NaCuS₂ [Pnnm]; r2SCAN+rVV10; formation energy: -0.6 eV/atom
SrMn₂As₂ [I4/mmm]; DFT-r2SCAN; formation energy: -0.9 eV/atom
CoAl2O4 [Fd-3m]; DFT-r2SCAN; formation energy: -2.7 eV/atom [lab value: formation enthalpy = -1947 kJ/mol (298 K)]
Mo₂BC [Cmcm]; DFT-r2SCAN; formation energy: -0.3 eV/atom
elpasolite Cs₂NaYCl₆; r2SCAN+rVV10; formation energy: -2.5 eV/atom [lab value: formation enthalpy = -2400 kJ/mol (ideal cryolite (elpasolite), cubic, single crystal, 298 K, solution calorimetry with thermochemical cycle)]
CaRu₂B₂ [Fddd], NM calculation; DFT-r2SCAN; formation energy: -0.4 eV/atom
Nb₂Cr₂C₃ [C2/m]; DFT-PBEsol; formation energy: -0.4 eV/atom
CuMg2V2O8 [P21/c]; r2SCAN+U; formation energy: -2.4 eV/atom
SrAg₃F₆ [Cmmm]; DFT-HSE06; formation energy: -2.0 eV/atom
AlTeI [P21/c]; DFT-r2SCAN; formation energy: -0.7 eV/atom
CuAlGeTe₄ [I4̄]; r2SCANh; formation energy: -0.3 eV/atom
NaAgF₄ [I4/mcm]; DFT-r2SCAN; formation energy: -1.9 eV/atom
Mn₂Ga₃ [P4/m]; DFT-r2SCAN; formation energy: -0.2 eV/atom
MnSnO₄ [Cmmm]; r2SCAN+U; formation energy: -1.9 eV/atom
Hf₂Zn [I4/mmm]; DFT-r2SCAN; formation energy: -0.2 eV/atom
Cs2PbCl6 [Fm-3m]; r2SCAN+rVV10; formation energy: -1.7 eV/atom
corundum-type In2O3 [R-3c]; DFT-r2SCAN; formation energy: -1.8 eV/atom [lab value: formation enthalpy = -925.92 kJ/mol, or -1.9193 eV/atom (α, 298 K)]
GaSbO₄ [Cmmm]; DFT-r2SCAN; formation energy: -1.8 eV/atom
Fe₅Co₂₄ [I4̄3m]; DFT-r2SCAN; formation energy: 0.0 eV/atom
ScHf₃N₄ [R3̄m]; DFT-r2SCAN; formation energy: -2.0 eV/atom
RaSbO₂I [Cmcm]; r2SCAN+rVV10; formation energy: -2.0 eV/atom
Eu3Pd3ZnAs4 [Pmmm]; DFT-r2SCAN; formation energy: -1.0 eV/atom
Sc₂Mg [Cmcm]; DFT-r2SCAN; formation energy: 0.0 eV/atom
tetragonal SiS2 [I-42d]; DFT-r2SCAN; formation energy: -0.7 eV/atom [lab value: SiS2 (Ibam): formation enthalpy = -250 kJ/mol (298 K, thermochemical tables)]
Ca₂MnO₄ [I4/mmm]; DFT-r2SCAN; formation energy: -2.8 eV/atom
In2SnO5 [Pnnm]; DFT-r2SCAN; formation energy: -1.7 eV/atom
MgZn3O4 [Pm-3m]; DFT-r2SCAN; formation energy: -1.9 eV/atom
Ti₃MoRh [I4mm]; DFT-r2SCAN; formation energy: -0.4 eV/atom
MgPdBe₄ [F4̄3m]; DFT-r2SCAN; formation energy: -0.3 eV/atom
Zn₂SnSe₄ [I4̄2m]; DFT-r2SCAN; formation energy: -0.7 eV/atom
MgTi₄Co₅ [R3̄m], NM calculation; DFT-r2SCAN; formation energy: -0.2 eV/atom
Co₂₁Sn₂B₆ [Fm3̄m]; DFT-r2SCAN; formation energy: -0.1 eV/atom